{"formula": "wurtzite CdS", "sg": "P63mc", "xc": "PBEsol on HSE06 bands with spin–orbit coupling", "hole mobility perpendicular to the c axis at 300 K [cm2/V·s]": 26.12, "out-of-plane (c-axis) hole mobility at 300 K [cm2/V·s]": 19.49, "hole mobility along the stress direction at 300 K [cm2/V·s]": 19.49, "300 K mobility of holes averaged over directions perpendicular to the stress [cm2/V·s]": 26.12, "measured": "hole mobility 15 cm²/(V s) (in the basal plane, 295 K, drift mobility, time of flight), hole mobility 50 cm²/(V s) (hexagonal, 300 K, highest reported), hole mobility 0.005 m²/(V s) (300 K, pure)"}
{"formula": "Ba2CoSbO6", "sg": "Fm-3m", "xc": "r²SCAN-L", "remark": "not the ground state", "cell volume per atom [Å3/atom]": 13}